Computed values

| formula | space group | case | lab value | functional | remark | result |
|---|---|---|---|---|---|---|
| Au | Fm-3m | - | plasma energy = 8.7 eV | LDA | - | electronic density of states near the Fermi level (within about 0.2 eV) 0.280 states/eV per atom; mean Fermi velocity ⟨vF⟩ 13.46 10⁵ m/s; direction-averaged Drude plasma frequency 9.044 eV; ⟨ρλ⟩ (orientational average) 8.228 10⁻¹⁶ Ω m² |
| Ga3AlAs4 | P-4m2 | - | - | PET-OMAD-S (machine-learned potential) | - | Debye temperature from elastic constants 320.6 K |
| trigonal Al2ScN3 | P3m1 | [0001] axis strained by +3%, remaining dimensions unchanged | - | GGA-PBE | - | conduction-band effective mass 1.30 m_0 |
| tetragonal MgNaAs | P4/nmm | - | - | WC | - | calculated Eg^dir 1.010 eV |
| fcc Cu | - | - | a = 3.608 Å (fcc, polycrystal, electrodeposited, 99.8% pure), density = 8.9 g/cm³ (fcc) | GGA-PBEsol | - | lattice constant a 3.567 Å; density 9.298 g cm⁻³; average distance from each atom to its closest neighbor 2.522 Å; average distance from Cu to its 12 nearest neighbors 2.522 Å |
| NaTl-type ZnLi | - | - | - | r²SCAN | - | incompressibility 47 GPa |
| Heusler ZrCu2Al | Fm-3m | - | - | SevenNet-l3i5 (machine-learned potential) | - | polycrystalline P-wave velocity 5.061 km/s; transverse sound velocity vt of the polycrystalline aggregate 2.045 km/s; Debye temperature from elastic constants 278.2 K |
| α-GeTe | R3m | uniaxial strain ∥ [1-100]: -1% | unstrained GeTe (R3m): shear modulus = 23.4 GPa (ultrasonic pulse-echo time of flight), Young's modulus = 50.9 GPa (resonant ultrasound spectroscopy at room temperature); unstrained GeTe (rhombohedral, R3m): Poisson's ratio = 0.25 (ceramic, 300 K, derived from ultrasonic sound velocities) | GGA-PBEsol | - | shear modulus (VRH average) 33.78 GPa; aggregate Young's modulus Y (VRH) 80.95 GPa; strain energy Es 0.649 meV per atom; uniaxial stress σ (positive in tension) -0.784 GPa; ν_VRH 0.198 |
| cubic Rh3Pd | Pm-3m | - | - | GGA-PBEsol | - | polycrystalline P-wave velocity 5.961 km/s; transverse sound velocity vt of the polycrystalline aggregate 3.215 km/s; Debye temperature from elastic constants 445.4 K |
| trigonal Al3P2N | P3m1 | - | - | r²SCAN | - | conduction-band effective mass 0.21 m_0 |
| zinc-blende AlP | F-43m | - | - | GGA-PBEsol | - | V/N 20.4 Å³/atom |
| zinc blende InAs | F-43m | under 1.5 GPa pressure | InAs (F-43m) at ambient pressure: volume = 27.79 Å³/atom (diffraction) | SCAN | - | V/N 27.5 Å³/atom |
| 3R-AlCuO2 | - | under 2 GPa pressure | - | LDA | - | calculated electronic band gap 2.17 eV |
| hexagonal TiGe | P63/mmc | - | - | MACE-MPA-0 (machine-learned potential) | - | V/N 21.7 Å³/atom |
| cubic SrF2 | - | under 15 GPa pressure | - | HSE06+D3(BJ) | - | calculated Eg^dir 10.11 eV |
| rhombohedral ZrCdO3 | R-3 | - | - | LDA | doubtful | orientationally averaged effective hole mass (harmonic average) 1.693 m_0 |
| cubic Zn4SeS3 | P-43m | - | - | GGA-PBEsol | - | formation energy -0.77 eV atom⁻¹ |
| tetragonal CsBr2F | P4/mmm | - | - | AM05 | - | calculated electronic band gap 1.60 eV |
| rhombohedral Ge2STe | R3m | - | - | rev-vdW-DF2 | - | V/N 23.8 Å³/atom |
| tetragonal InScN2 | P4/mmm | applied [001]–[110] shear of +3.6% | - | r²SCAN | - | average distance from each atom to its closest neighbor 2.290 Å; shortest In nearest-neighbour distance 2.290 Å; maximum first-shell In–neighbour separation r_max 2.312 Å |
| BN | F-43m | +0.5% biaxial strain in the (111) plane | unstrained BN (F-43m): volume = 5.91 Å³/atom (diffraction) | non-SCC DFTB (tight binding) | - | V/N 6.4 Å³/atom |
| alpha-NiS | - | under 5 GPa pressure | NiS (NiAs type, P63/mmc) at ambient pressure: density = 5.5 g/cm³; NiS (β, B8, P63/mmc) at ambient pressure: a = 3.42, c = 5.3 Å | GGA-PBEsol | - | lattice constant a 3.373 Å; cell length c 5.021 Å; density 6.091 g cm⁻³; average distance from each atom to its closest neighbor 2.317 Å; shortest S nearest-neighbour distance 2.317 Å; maximum first-shell S–neighbour separation r_max 2.317 Å |
| 4H-Ge | - | - | - | LDA | - | calculated electronic band gap 0.00 eV |
| wurtzite GaN | P63mc | at 12 GPa | GaN (P63mc) at ambient pressure: band gap = 3.42 eV (direct) | LDA | - | calculated electronic band gap 2.34 eV |